DFT results

| Compound | Symmetry | System | Functional | Remark | Calculated E_gap [eV] | lab value |
|---|---|---|---|---|---|---|
| Ge2SiN4 | I-42d | -1% biaxial strain in the (001) plane | HSE06@PBE | - | 4.2 | - |
| 2H-CuScO2 | P63/mmc | - | GW (G₀W₀@PBE) | - | 3.5 | CuScO2 (phase not stated): band gap 3.5 eV |
| AlScYN3 | Imm2 | biaxial ε∥ = -1%, (010) plane | PBE+SOC | - | 0.5 | - |
| MoSi2-type Ti2Pd | I4/mmm | - | DFT-PBEsol | - | 0.0 | - |
| SnSb2Te4 | - | two-dimensional crystal | DFT-PBE | - | 0.6 | - |
| bulk Janus 3R-MoSSe | - | under uniaxial strain of +3% in the [11-20] direction, other dimensions fixed | vdW-DF2 | - | 0.5 | MoSSe (P3m1): band gap 1.96 eV (film, 1 layer, 13 K, scanning tunnelling spectroscopy) |
| indium(III) oxide (In2O3) | P3_121 | - | PBEsol+D3(BJ) | - | 0.3 | In2O3 (Ia-3): band gap 2.93 eV (single crystal, photoelectron spectroscopy) |
| MoSTe | - | sheet | HSEsol | doubtful: the step to a band edge, which was taken from another method's bands, may not hold here | 0.3 | - |
| Al3As2Sb | Imm2 | - | rev-vdW-DF2 | - | 1.2 | - |
| PdNi3GeSi3 | Pm | - | DFT-r2SCAN | - | 0.0 | - |
| BaTiO3 | Amm2 | - | GW (G₀W₀@LDA) | - | 4.1 | BaTiO3 (P4mm): band gap 3.2 eV (undoped) |
| Bi2Ni2TiMg | R3m | biaxial ε∥ = +2%, (0001) plane | GW (G₀W₀@PBE) | doubtful: the step to a band edge, which was taken from another method's bands, may not hold here | 0.0 | - |